Computed values

With r²SCAN+rVV10, we obtain for Ti3Mo13 in Amm2 an atomic volume of 15.5 A^3/atom.
With r2SCAN, we obtain for trigonal potassium hexafluorogermanate a m_e* of 0.64 m0.
Calculations on Mg2Ag6Sb in P42/mnm with r2SCAN yield a formation energy per atom of -0.11 eV atom⁻¹.
Calculations on tetragonal strontium molybdate with r²SCAN+rVV10, averaged at 300 K yield a direction-averaged hole mass of 3.43 m0.
With r²SCAN+rVV10, we obtain for CdSnSe in Cmme a modulus of elasticity in shear of 14 GPa and an E of 38 GPa.
With r²SCAN+rVV10, we obtain for Rh3Pb2S2 in R-3m an atomic volume of 18.8 A^3/atom.
With anisotropic Eliashberg theory in r²SCAN, we obtain for Sc4RuAl3 in P4/mmm an anisotropic Eliashberg Tc with the r2SCAN functional (incl. SOC correction, if any) of 0.0 K.
Calculations on DyPaO4 in P4/mmm (elements: metals) with HSE06 yield a minimum anti-site pair energy of 0.25 eV.
Calculations on KAgSn3 in I4mm with r2SCAN yield a net magnetic moment μ of 0.00 μ_B/atom.
Calculations on silver tetrabromoaluminate in P-42c with AMSET (on r²SCAN's bands) yield an electron drift mobility in the photodiode of 13.0 cm²/Vs and a hole mobility in the photodiode of 1.3 cm²/Vs.
With r2SCAN, we obtain for GdMo2SiC in Cmcm a modulus of elasticity in shear of 73 GPa and an E of 193 GPa.
Calculations on Li4Ca2MgSi2N6 in C2/m with r2SCAN yield a net magnetic moment μ of 0.00 μ_B/atom.
With strained cells' levels (r²SCAN, without spin-orbit coupling), we obtain for CuAlSeS in Cc (temperature: 600, bands: hse06, carriers: holes, doping: 19) a valence-band deformation potential of 0.7 eV.
Calculations on arsenic selenide in R-3m with HSE06+D3 yield a net magnetic moment μ of 0.00 μ_B/atom.
Calculations on Mg3Te2Se in Cmc21 (temperature: 600, bands: hse06, carriers: holes, doping: 19) with AMSET without the carriers' screening of phonons (r²SCAN's bands fitted to HSE06's, with spin-orbit coupling) yield an AMSET thermopower at 600 K for 10¹⁹ cm⁻³ hole doping of 471 μV K⁻¹, a p-type PF_max (AMSET, 600 K) of 5.1 μW/(cm K²), a maximum p-type power factor along the best axis at 600 K from AMSET of 8.4 μW/(cm K²), an AMSET p-type PF_best/PF_worst at 600 K and the optimal doping for the best axis of 3.2 and a ZT_max (p-type, T = 600 K, κ_ph assumed) of 0.26.
Calculations on ordered Ge0.5Si0.5O2 in I-4 with r2SCAN yield an atomic volume of 15.2 A^3/atom.
Calculations on M-type gadolinium tantalate with r2SCAN yield a bulk modulus B of 158 GPa.
With DD-r²SCANH with spin-orbit coupling, we obtain for brownmillerite barium indate a calculated VBM–CBM gap of 3.15 eV. Measurements on it find an optical gap of 2.94 eV (at an unstated temperature, by diffuse reflectance spectroscopy, on a polycrystal).
Calculations on Zr5Si2Sb2 in Cmce with r2SCAN yield a formation energy per atom of -0.93 eV atom⁻¹.
With Boltzmann equation in PET-MAD, on a structure that the potential relaxed and DFT didn't, we obtain for InAl3P4 in P-43m (temperature: 300, grain: 20) a proportion of lattice thermal conductivity due to interband phonon tunnelling at 300 K (Boltzmann transport, machine-learned interatomic potential) of 0.70 %, a proportion of heat-carrying phonon scattering due to 4-phonon interactions at 300 K (Peierls-Boltzmann equation, machine-learning force field) of 7.9 %, a MLIP-BTE mean free path Λ_50 at 50% thermal conductivity accumulation at 300 K of 135.0 nm, a 300 K lattice thermal conductivity (LTC) along a from the Peierls–Boltzmann equation using a machine-learned potential of 32.99 W/mK, a MLIP-based phonon thermal conductivity in the b direction at 300 K from Boltzmann transport theory of 32.99 W/mK and a MLIP-based BTE lattice thermal conductivity along c at 300 K of 32.99 W/mK.
Calculations on the (112) surface of TbMn2Ge2 in I4/mmm with r2SCAN yield a surface energy σ of 1.27 J m⁻².
With r2SCAN, we obtain for the (101) surface of MnCr2S4 in C2/m a surface energy σ of 0.69 J m⁻².
Calculations on Ta4Nb4Re in I4/mmm with the Boltzmann equation for a metal (r²SCAN, scaled by Ziman's formula, with PBEsol's spin-orbit correction) yield a phonon-limited resistivity at 77 K from the Ziman formula (r2SCAN, including any spin-orbit correction) of 4.63 micro-ohm cm.
With r2SCAN, we obtain for HfZr5N4 in C2/m a formation energy per atom of -1.56 eV atom⁻¹.